Simulation summary

AuCu6Sn (space group P-6m2); r²SCAN; Sn 5p PDOS per atom integrated over occupied states 3.4; tin 5p band centre (filled states only, Fermi level at zero) -4.19 eV
Nb8O14Sr (space group Pbam); r²SCAN; m_e* along c 0.82 m₀; electron effective mass along a 2.7 m₀; electron effective mass along the b axis 3.6 m₀
CuMgRbSe2 (space group Cmme); r2SCAN+rVV10; Rb 4p PDOS per atom integrated over occupied states 6.0; occupied Rb 4p band center relative to the valence band maximum -11.01 eV; Cu 3d PDOS per atom integrated over occupied states 9.8; occupied Cu 3d band center relative to the valence band maximum -1.31 eV; Se 4p PDOS per atom integrated over occupied states 5.2; occupied Se 4p band center relative to the valence band maximum -2.29 eV
As4Hf2ScZr (space group P2/m); r²SCAN; distance between the nearest hafnium and arsenic atoms 2.70 Å; distance between the nearest scandium and arsenic atoms 2.72 Å; distance between the nearest zirconium and arsenic atoms 2.73 Å
HfIr2Zr3 (space group Pmc2_1); r²SCAN; average partial charge on hafnium by Bader partitioning 1.45 e; average partial charge on zirconium by Bader partitioning 1.46 e; average partial charge on iridium by Bader partitioning -2.92 e
wurtz-stannite AgCd2GaSe4; GW (G0W0 from r2SCAN); calculated direct band gap 1.67 eV; spectral weight of the quasiparticle peak at the VBM 0.76; quasiparticle weight at the conduction band minimum 0.80; calculated SOC-corrected band gap 1.61 eV; calculated SOC-corrected minimum direct gap 1.61 eV; vs measured: band gap = 1.7 eV (293 K, optical absorption edge)
Ba2OS3Ta (space group Immm); r²SCAN; volume-normalized absorption cross section of a small nanosphere in water (400–700 nm) 3.4 μm²/μm³; volume-normalized absorption cross section of a small nanosphere in water (700–1350 nm) 9.6 μm²/μm³
Na2Rb2Te4Th (space group C2/m); r2SCAN+rVV10; electron DOS effective mass 1.6 m₀; effective density of states in the conduction band at room temperature 4.9e+19 cm⁻³; energy difference between the first and second conduction bands 0.73 eV; hole effective mass m_p* 1.2 m₀; density-of-states mass m_d* for holes 2.3 m₀; effective valence band density of states (300 K) 8.9e+19 cm⁻³